Computed values

At the vdW-DF-cx level, ε-Cu₃Sn (Cmcm) shows an atomic volume of 14.0 A^3/atom. As measured, it has a volume of 14.27 Å³/atom (293 K, diffraction).

At the PBE level, L10 FePt (P4/mmm) shows a formation energy of -0.23 eV atom⁻¹. As measured, it has a formation enthalpy of -45.9 kJ/mol (give or take 0.02).

At the OFR2 level, B3 AlP shows a shear modulus (isotropic average) of 48.6 GPa, an isotropic modulus of elasticity E of 123 GPa, a ν_iso of 0.265, an elastic stiffness coefficient c11 of 131 GPa, an elastic stiffness coefficient c12 of 65.2 GPa and an elastic stiffness coefficient c13 of 65.2 GPa.

According to revTPSS, CdCl2-type NiI2 (R-3m) (remark: it relaxed far from the starting structure) has a formation energy of -0.12 eV atom⁻¹. In experiments on it, the formation enthalpy is -86 kJ/mol (298 K).

At the BEEF-vdW level, F4 Sn1 (I4/mmm) shows a calculated min. direct gap of 3.45 eV.

At the revTPSS level, diamond cubic Si shows an a of 5.440 Å. Measurements on it find a = 5.431 Å (crystalline).

According to r2SCAN with independent particles and HSE06's gap, where absorption reaches 1 per μm, Ag2 Ba1 S4 Sn1 (I222) (based on the r2SCAN crystal structure) (remark: by direct transitions alone, 1.41 eV above the indirect gap) has a calculated optical band gap of 2.79 eV. Measurements on it find a band gap of 1.88 eV (orthorhombic, single crystal).

According to r2SCAN-L, A15 Zr3Au (Pm-3n) has a formation energy of -0.31 eV atom⁻¹.

At the vdW-DF2 level, O7 Ti4 (P1̄) shows an a of 5.709 Å, a b lattice parameter of 7.048 Å, a lattice parameter c of 7.251 Å, a lattice angle α of 64.37 deg, a lattice parameter β of 71.37 deg and a unit-cell parameter γ of 75.32 deg. When it is measured, a = 5.593 Å (X-ray diffraction, on the paper's own axes).

According to BEEF-vdW, perovskite RbCoF₃ has an a of 4.236 Å. In the lab, RbCoF3 (Pm-3m) shows a = 4.116 Å (perovskite).

According to vdW-DF2, Ce1 Rh3 (Pm3̄m) has an atomic volume of 18.6 A^3/atom. Measurements on it find a volume of 16.28 Å³/atom (diffraction).

At the BLYP level, wurtzite BeO (P63mc) shows a low-frequency dielectric constant of 7.5. In the lab, it shows a static permittivity of 6.7 (ceramic).

According to r2SCAN, Al14 Ca12 O33 (I4̄) has a formation energy of -3.31 eV atom⁻¹. When Al14 Ca12 O33 (I-43d) is measured, the formation enthalpy is -19414 kJ/mol, or -3.4104 eV/atom (298 K).

At the HSE06+D3 level, spinel FeV₂O₄ (remark: D3 may have made this false) shows a bulk modulus K of 182 GPa.

According to r2SCAN+rVV10 with independent particles and HSE06's gap, orthorhombic SnSe (Pnma) (at the r2SCAN+rVV10 geometry) (remark: at long wavelengths) has an optical index n of 3.84 and a linear birefringence of 0.190. When SnSe (Pnma) is measured, the refractive index is 3.595 (extrapolated to infinite wavelength).

At the HSE06 level, O3 Se1 Zn1 (Pbca) shows a formation energy of -1.11 eV atom⁻¹. When O3 Se1 Zn1 (phase not stated) is measured, the formation enthalpy is -155.9 kcal/mol (298 K).